## Sr2ZrHfO6 (space group I4/m)
GGA-PBEsol results
lattice constant a: 5.726 Å
lattice constant c: 8.297 Å
density: 6.605 g/cm³
mean distance to the nearest neighbour: 2.175 Å
shortest distance from O to its first shell of neighbours: 2.068 Å
longest distance from O to its first shell of neighbours: 2.086 Å

## In8 N7 Sb1 (space group Cm)
GGA-PBE results
remark: doubtful: the k-mesh, or the interpolation on it, may be too coarse
volume: 18.0 Å³/atom

## Cd1 O6 V2 (space group Fm-3m), at 20 GPa
r²SCAN+rVV10 results
computed smallest direct gap: 0.289 eV

## Mo3 Pt1 Te8 (space group Pmm2), (010) biaxial strain, ε_∥ = +1.5%, ε_⊥ = 0
rVV10 results
density of states within about 0.4 eV of the Fermi level: 0.424 states/eV per atom
energy relative to the unstrained cell: 4.385 meV/atom
mean in-plane stress, positive in tension: 1.699 GPa

## GaBPAs (space group R3m)
PET-MAD-S 1.6 (machine-learned potential) results
elastic constant C44: 67.46 GPa
Poisson's ratio (Hill average): 0.211
Vickers hardness (empirical estimate): 10.65 GPa
longitudinal speed of sound in a polycrystal: 6.467 km/s
transverse speed of sound in a polycrystal: 3.915 km/s
elastic Debye temperature: 502.8 K

## Cu2NiSn (space group F-43m)
r²SCAN results
density of states within about 0.2 eV of the Fermi level: 0.358 states/eV per atom
mean Fermi velocity: 9.015 10⁵ m/s

## Cu5 Mo1 (space group R-3c), +3% equibiaxial strain in (0001)
r²SCAN+rVV10 results
volume: 12.6 Å³/atom

## C1 Hg1 O1 Sn1 (space group R3m), +5.4% shear deformation between [1-100] and [0001]
WC results
remark: without LO-TO splitting
highest zone-center phonon: 614 cm-1

## Hf3 O8 Zr1 (space group Pmm2)
GGA-PBEsol results
computed smallest direct gap: 4.604 eV

## Al2 Co1 Pt1 (space group P4/mmm)
GGA-PBE results
density: 9.662 g/cm³
mean distance to the nearest neighbour: 2.547 Å
lattice constant a: 2.999 Å
lattice constant c: 5.885 Å
mean distance from the Pt site to its 8 nearest neighbours: 2.655 Å

## BaNi2P2 (space group I4/mmm), +1% biaxial strain in the (001) plane
GGA-PBEsol results
volume: 17.9 Å³/atom

## As1 B4 N1 P2 (space group Amm2), at 12 GPa
AM05 results
computed band gap: 0.00 eV

## CaFeOS (space group Cmc21), -0.5% biaxial strain in the (001) plane
vdW-DF-cx results
magnetic moment: 0.00 μB/atom

## C2 Hf1 Nb1 (space group P4/mmm)
GGA-PBE results
formation energy: -0.80 eV/atom

## In1 O6 Sr2 Ta1 (space group C2/m), +3% equibiaxial strain in (100)
HSE06@PBE results
computed smallest direct gap: 5.277 eV
lab value: unstrained In1 O6 Sr2 Ta1 (P21/c): band gap = 3.84 eV (powder, diffuse reflectance)

## LiBiV2O7 (space group C2), +1.6% uniaxial strain along [001], other dimensions held
GGA-PBEsol results
hole mass (harmonic mean over directions): 1.351 m_e
energy relative to the unstrained cell: 0.777 meV/atom
uniaxial stress, positive in tension: 1.548 GPa

## Pt2 S2 Se4 Ti1, 2D sheet, uniaxially strained by +2% along a shortest lattice vector
GGA-PBEsol results
hole mass (harmonic mean over directions): 0.414 m_e
energy relative to the unstrained cell: 3.056 meV/atom
uniaxial stress, positive in tension: 1.416 N/m

## O2 Pb1 Se1 Ti1 (space group P4mm)
SevenNet-l3i5 (machine-learned potential) results
lowest optical phonon at the zone centre (negative if imaginary): 23.26 cm⁻¹

## As2 Ga3 P1 (space group I-4m2), in the unit cell of Al3PAs2
GGA-PBEsol results
hole mass (harmonic mean over directions): 0.110 m_e

## Zn3GaAlO6 (space group R3m)
GGA-PBEsol results
electron effective mass: 0.22 m_e

## NiAl7 (space group Cmmm), -3% uniaxial strain along [100]
EAM (force field) results
energy relative to the unstrained cell: 3.436 meV/atom
uniaxial stress, positive in tension: -1.993 GPa

## Ba1 F6 Ge1 (space group R-3m), +0.8% equibiaxial strain in (0001)
MACE-MPA-0 (machine-learned potential) results
remark: without LO-TO splitting
highest zone-center phonon: 579 cm-1

## Al1 Ga2 N2 P1 (space group P3m1), +1.5% equibiaxial strain in (0001)
optB88-vdW results
density of states within about 0.4 eV of the Fermi level: 0.061 states/eV per atom

## Ag1 In2 Li1 S4 (space group I-4)
HSE06@PBE results
computed smallest direct gap: 2.328 eV

## Sr2HfTiO6 (space group I4/m), -1.5% biaxial strain in the (001) plane
GGA-PBE results
remark: doubtful
electron effective mass: 0.83 m_e

## Cu2 Ga1 Zn1 (space group P4/mmm)
GGA-PBE results
density of states within about 0.2 eV of the Fermi level: 0.254 states/eV per atom
mean Fermi velocity: 11.46 10⁵ m/s
shear modulus (Hill average): 26.45 GPa
Young's modulus (Hill average): 73.36 GPa
elastic constant C11: 164.4 GPa
elastic constant C12: 54.74 GPa

## Cd1 Cs4 F12 Ni3 (space group R-3m), +2.4% equibiaxial strain in (0001)
r²SCAN results
remark: doubtful
electron effective mass: 6.61 m_e

## Mn1 O6 Sr2 Ti1 (space group Fm-3m)
GGA-PBEsol results
remark: not the ground state
shear modulus (Hill average): 118.7 GPa
Young's modulus (Hill average): 294.4 GPa
elastic constant C11: 347.4 GPa
elastic constant C12: 110.0 GPa
elastic constant C44: 118.6 GPa
largest spin moment on one atom: 2.578 μB

## Fe2 Na1 O3 (space group P-3m1), under uniaxial strain of +1.5% in the [1-100] direction
r²SCAN results
remark: not the ground state; doubtful
density of states within about 0.2 eV of the Fermi level: 0.331 states/eV per atom
spin polarisation near the Fermi level: -100 %

## Hf1 O4 Zr1 (space group Pc), at 8 GPa
r²SCAN results
longest distance from O to its first shell of neighbours: 2.211 Å
change in volume: -4.705 %

## Pt10GaAlP2 (space group Pmmm)
SevenNet-0 (machine-learned potential) results
volume: 15.4 Å³/atom

## K2 Nb1 O6 Ta1 (space group Fm-3m)
LAK results
volume: 13.0 Å³/atom